First-principles data

Crystal & Space group & System & Theory & Remark & Result & experiment \\
\hline
FeCo₅ & P6̄m2 & (112̄0) surface, 6.1 Å film & PBEsol & - & calculated band gap 0.00 eV & - \\
Sn₂GeSi & Cm & (010) surface, 5.5 Å film & rSCAN & doubtful: it includes the strain energy of another functional's geometry & surface energy 0.33 J/m2 & - \\
MgCd₂Ag₃ & P3̄m1 & - & PBE & - & density of states within about 0.4 eV of the Fermi level 0.268 states/eV per atom; highest zone-centre vibration of the computed cell 199.6 cm⁻¹; Drude plasma energy (mean over directions) 8.027 eV; Drude plasma energy (in the basal plane) 8.114 eV; Drude plasma energy (along c) 7.849 eV; resistivity times mean free path, ρλ (mean over directions) 10.16 10⁻¹⁶ Ω m² & - \\
D024 HfPt₃ & P6₃/mmc & Nb substitutional on Hf (site 1 of 2), 1 in 8 & PET-OMAD-S (machine-learned potential) & - & substitution energy 2.08 eV & - \\
zinc blende tantalum carbide & - & (110) surface, 6.8 Å film & r2SCAN+rVV10 & - & electron affinity 4.11 eV & - \\
In2Ga2Al2Sb5As & Pm & - & r2SCAN & - & mean distance from As to its 4 nearest neighbours 2.574 Å; mean distance from Sb to its 4 nearest neighbours 2.718 Å & - \\
Pb₂HfTiO₆ & I4/m & - & PBE & doubtful & hole mass (harmonic mean over directions) 0.719 m_e & - \\
YAl5N6 & C2/m & - & PBEsol & - & mean electron effective mass 0.36 m_e & - \\
TiPtNiAl₃ & Amm2 & (010) surface, 3.9 Å film & WC & - & work function 4.04 eV & - \\
Ge2SSe & Cm & - & HSEsol & doubtful: the step to a band edge, which was taken from another method's bands, may not hold here & calculated band gap 0.26 eV & Ge2SSe (alloy, Pnma): band gap 1.38 eV (polarised absorption and photoreflectance) \\
3C-silver & - & (001) surface, 12.4 Å film & EAM (force field) & - & surface energy 0.70 J/m2 & Ag (Fm-3m): mean surface energy 1.14 J/m² (crystal-vapour) \\
Ti (titanium) & Fm3̄m & - & PBEsol & - & density of states within about 0.4 eV of the Fermi level 1.625 states/eV per atom & - \\